| compound | space group | system | method | volume [Å³/atom] | experiment |
|---|---|---|---|---|---|
| NiCu | C2/m | under uniaxial strain of -1.2% in the [010] direction | DFT-LDA | 10.4 | - |
| In2NiAg | F-43m | - | DFT (PBE) | 18.7 | - |
| γ-TiCu | P4/nmm | under uniaxial strain of -1% in the [001] direction | DFT (PBE) | 14.4 | unstrained TiCu (P4/nmm): volume 14.22 Å³/atom (diffraction) |
| WMoN2 | Imm2 | +1% uniaxial strain along [100] | SevenNet-l3i5 (machine-learned potential) | 10.3 | - |
| Ge2Sb2Te5 | P1 | P1 order with 50% unlike pairs | PET-OMAD-S (machine-learned potential) | 29.7 | - |
| TaTiSi2 | Cmmm | +1.6% equibiaxial strain in (010) | DFT (PBE) | 15.7 | - |
| Co2NiSi6 | Immm | under an applied pressure of 8 GPa | GFN1-xTB (tight binding) | 13.3 | - |
| ordered Mg0.25Cd0.25Zn0.5O | P3m1 | - | DFT (PBE) | 13.4 | - |
| ordered InP0.25As0.75 | P-43m | under uniaxial strain of +0.8% in the [111] direction | GFN1-xTB (tight binding) | 27.7 | - |
| Nb2Se5 | I4/mmm | - | SevenNet-0 (machine-learned potential) | 40.9 | - |
| SnHgSeTe | Pmm2 | - | PET-MAD-S 1.6 (machine-learned potential) | 29.9 | - |
| VTaC2 | I4_1/amd | under uniaxial strain of +2% in the [100] direction | PET-OMat-S (machine-learned potential) | 10.4 | - |
| Ba3Zr2Te7 | I4/mmm | - | DFT (PBE) | 37.9 | - |
| TiNbCo4 | F-43m | - | DFT (PBEsol) | 11.9 | - |
| Ru3Si2 | P-6m2 | - | DFT (PBEsol) | 14.4 | - |
| Si3CO8 | C2/m | under an applied pressure of 12 GPa | MACE-MPA-0+D3(BJ) (machine-learned potential) | 7.5 | - |
| Ga2AlInO6 | R3 | - | DFT (PBEsol) | 10.2 | - |
| YCr6Ge6 | P6/mmm | - | DFT (PBEsol) | 13.9 | - |
| InB2PAs2 | P3m1 | - | r2SCAN+D3(BJ) | 17.1 | - |
| IrPtSi2 | P2_1/m | - | PET-MAD-S 1.6 (machine-learned potential) | 14.7 | - |
| ordered ZnS0.5Se0.5 | R3m | under an applied pressure of 1 GPa | SevenNet-l3i5+D3(BJ) (machine-learned potential) | 20.8 | - |
| Hg3ZnSe2TeS | Pm | +1% biaxial strain in the (001) plane | Stillinger-Weber (force field) | 27.4 | - |
| ErNi4Au | F-43m | - | DFT (PBEsol) | 13.4 | - |
| ordered Ge1.5Si0.5C | P3m1 | under an applied pressure of 0.5 GPa | DFT (PBEsol) | 14.9 | - |